Computed values

1. BaCaTi2N4 (P4mm): r2SCAN meta-GGA formation energy -1.53 eV per atom
2. MgCl2·2H2O (C2/m): r2SCAN+rVV10 formation energy -1.51 eV per atom; vs experiment: formation enthalpy -1.474 eV/atom (298.15 K, solution calorimetry)
3. Ba3AsN (C2/m): r2SCAN+rVV10 formation energy -1.07 eV per atom
4. Sr2P2O7 (Pnma): r2SCAN meta-GGA formation energy -3.02 eV per atom
5. Nb2Se3 (P21/m): r2SCAN meta-GGA formation energy -1.00 eV per atom
6. cesium magnesium iodide (P63/mmc): r2SCAN+rVV10 formation energy -1.48 eV per atom
7. Bi2CaO5 (Cmcm): r2SCAN meta-GGA formation energy -1.60 eV per atom
8. Ga2P3O9F3 (P63/m): r2SCAN meta-GGA formation energy -2.45 eV per atom
9. Ti2Sr2As2OF2 (I4/mmm): r2SCAN meta-GGA formation energy -2.64 eV per atom
10. Ba3SnO4 (Pmn21): r2SCAN meta-GGA formation energy -2.45 eV per atom
11. UBaSi2O8 (Cmcm): r2SCAN meta-GGA formation energy -3.23 eV per atom
12. Ga3AsTe2Se (Cm): r2SCAN+rVV10 formation energy -0.46 eV per atom
13. SbSiSe3 (R-3): r2SCAN+rVV10 formation energy -0.38 eV per atom
14. FeLaSrO4 (I4mm): r2SCAN+U formation energy -2.92 eV per atom
15. KLiSe (P4/nmm): r2SCAN meta-GGA formation energy -1.41 eV per atom
16. stannite SnCdAg2Se4: r2SCAN+rVV10 formation energy -0.38 eV per atom; vs experiment: SnCdAg2Se4 (orthorhombic, Cmc21): formation enthalpy -300.8 kJ/mol (298 K, EMF)
17. copper titanate (P-1): r2SCAN meta-GGA formation energy -2.25 eV per atom
18. uranium oxytribromide (P42/mnm): r2SCAN+rVV10 formation energy -2.02 eV per atom; vs experiment: UOBr3 (phase not stated): formation enthalpy -954 kJ/mol (298.15 K, solution experiments)
19. InTe2Se (P21/m): r2SCAN+rVV10 formation energy -0.29 eV per atom
20. hexavanadium tridecaoxide (Fmmm): r2SCAN meta-GGA formation energy -2.58 eV per atom; vs experiment: V6O13 (C2/m): formation enthalpy -4420 kJ/mol (298 K)
21. K3YB2O6 (Pnnm): r2SCAN meta-GGA formation energy -2.70 eV per atom
22. Al5Pd4Ti (P4/mmm): r2SCAN meta-GGA formation energy -0.80 eV per atom
23. Ca(OH)2 (P-3m1): r2SCAN+rVV10 formation energy -2.05 eV per atom; vs experiment: formation enthalpy -986.09 kJ/mol (single crystal, 298.15 K, solution calorimetry)
24. AgAlP2Se6 (C2): r2SCAN+rVV10 formation energy -0.38 eV per atom
25. La3Si6N11 (P4bm): r2SCAN meta-GGA formation energy -1.53 eV per atom
26. ZnMg2As2 (P3m1): r2SCAN meta-GGA formation energy -0.60 eV per atom
27. Ti2CsCl7 (P2/c): r2SCAN+U+rVV10 formation energy -2.04 eV per atom
28. NiIr2F9 (P321): r2SCAN+U formation energy -1.74 eV per atom
29. NiMgSrH4 (P213): r2SCAN meta-GGA formation energy -0.49 eV per atom
30. Ga2Zn2O5 (R3m): r2SCAN meta-GGA formation energy -1.84 eV per atom
31. cerium nitride (Fm-3m): r2SCAN meta-GGA formation energy -1.70 eV per atom; vs experiment: formation enthalpy -78 kcal/mol, or -1.69 eV/atom (298 K)
32. (NH4)2NaGaF6 (Fm-3m): r2SCAN meta-GGA formation energy -1.63 eV per atom